Simulation summary

At the HSE06 level, Mo4S6SeTe in P3m1, no. 156 shows a computed Eg of 0.64 eV.

According to PBE0@PBE, magnesium zinc oxide (MgZnO2) in P4/mmm, no. 123 ((001)-plane biaxial strain: -3%) has a computed Eg of 4.43 eV. In the lab, Mg0.5Zn0.5O (alloy) shows a band gap of 4.5 eV (film).

According to PBE, ruthenium cobalt nickel silicide (RuCo2NiSi8) in P2/m, no. 10 ((001)-plane biaxial strain: -1%) has a computed Eg of 0.00 eV.

At the r²SCAN+rVV10 level, HfSSe in P2/m, no. 10 ((100)-plane biaxial strain: +0.75%) shows a computed Eg of 0.72 eV.

According to optB88-vdW, niobium molybdenum sulfide (NbMoS4) in P-3m1, no. 164 ((0001)-plane biaxial strain: +1.6%) has a computed Eg of 0.00 eV.

According to SCAN, V2O2Te in I41md (at 5 GPa) has a computed Eg of 0.00 eV.

At the rVV10 level, 2H-WTe2 (+1.5% [1-100] uniaxial strain, lateral dimensions fixed) shows a computed Eg of 0.79 eV. Experimentally, WTe2 (1T', 6-layer polytype) has a band gap of 0.06 eV (quantum spin Hall monolayer on bilayer graphene/6H-SiC, ARPES).

At the rSCAN level, cubic perovskite ZnKF3 (+2% uniaxial deformation along [001]) shows a computed Eg of 4.74 eV.

According to PBE, sodium mercury iodide (Na2HgI4) in I-4, no. 82 ((001)-plane biaxial strain: -1%) has a computed Eg of 2.32 eV.

At the PBE+D3(BJ) level, Zr2SeTe3 in P3m1, no. 156 (at the lattice parameters of Mo2SeTe3) shows a computed Eg of 0.00 eV.

According to GW (G0W0@PBE), rock-salt MgS ((001)-plane biaxial strain: -1.5%) has a computed Eg of 4.19 eV.

At the r²SCAN+rVV10 level, La2MnSnO6 in Fm-3m (at 10 GPa) shows a computed Eg of 0.00 eV.

At the PBE level, B6Sb5N in P31m, no. 157 shows a computed Eg of 0.36 eV.

According to HSE06, a free-standing 2D crystal of copper oxide (CuO) has a computed Eg of 0.00 eV.

According to WC, Li4PCl in R-3m, no. 166 has a computed Eg of 0.69 eV.

According to HSE06, SiGe in R3m has a computed Eg of 1.05 eV. Experiment gives Si0.5Ge0.5 (alloy, amorphous) an optical gap of 1.45 eV (film, hydrogenated a-Si,Ge:H, about 50 at.% Ge, glow discharge, Tauc plot).

At the rev-vdW-DF2 level, SnMoSe4 in P3m1 (on the lattice of SnMoS4) shows a computed Eg of 0.00 eV.

At the GLLB-SC level, InGaN2 in Pmn21 shows a computed Eg of 1.02 eV. In experiments on In0.5Ga0.5N (alloy, wurtzite, P63mc), the band gap is 1.75 eV (film, 295 K, optical absorption).

At the HSE06@PBE level, In2Cd3GeO8 in Cm, no. 8 ((001)-plane biaxial strain: +2.25%) shows a computed Eg of 1.48 eV.

At the PBE0 level, In2O3 in Pbca (+1.5% shear strain between [100] and [001]) (remark: doubtful: the step to a band edge, which was taken from another method's bands, may not hold here) shows a computed Eg of 3.34 eV. In the lab, unstrained In2O3 (bixbyite, Ia-3) shows a band gap of 2.9 eV (direct).

At the r2SCAN level, In3Ge2 in R-3m shows a computed Eg of 0.00 eV.

According to HSE03, RuPtGeSi in P21 has a computed Eg of 0.00 eV.

According to PBEsol, Zr2NiAuIn in Cmmm (+1.2% shear strain between [001] and [010]) has a computed Eg of 0.00 eV.

At the r²SCAN+D3(BJ) level, Hg3S2Se in I-4m2 shows a computed Eg of 0.00 eV.

At the HSE06 level, Pb2TeS in P4/mmm, no. 123 shows a computed Eg of 0.54 eV.

At the PBEsol level, Ga2InAsSb2 in Cm, no. 8 (+2.4% [100] uniaxial strain, lateral dimensions fixed) shows a computed Eg of 0.00 eV.

According to PBEsol, HfSiO4 in I41/a (on the lattice of HfGeO4) has a computed Eg of 4.57 eV. As measured, unstrained HfSiO4 (amorphous) has a band gap of 6.0 eV.

At the B3LYP level, cubic SrTiO3 in Pm-3m (+2% uniaxial strain along [001]) shows a computed Eg of 3.47 eV. Measurements on unstrained SrTiO3 (perovskite, Pm-3m) find a band gap of 3.25 eV (indirect).

At the HSE06 level, ZrSiO4 in P-3m1 shows a computed Eg of 5.33 eV. As measured, ZrSiO4 (phase not stated) has a band gap of 6.5 eV.

According to optB88-vdW, strontium oxide (SrO2) in I4/mmm, no. 139 (at the lattice parameters of BaO2) has a computed Eg of 2.37 eV.

According to GFN1-xTB (tight binding), tungsten molybdenum rhenium sulfide (WMo2ReS8) in P-6m2, no. 187 (+2.4% (0001) biaxial strain, out-of-plane dimension fixed) (remark: doubtful: it relaxed to a cell whose proportions differ from the given one's by over 8%) has a computed Eg of 0.00 eV.

At the vdW-DF-C09 level, Ba6SiGeO10 in I-42m (-0.5% biaxial strain in the (110) plane) shows a computed Eg of 3.27 eV.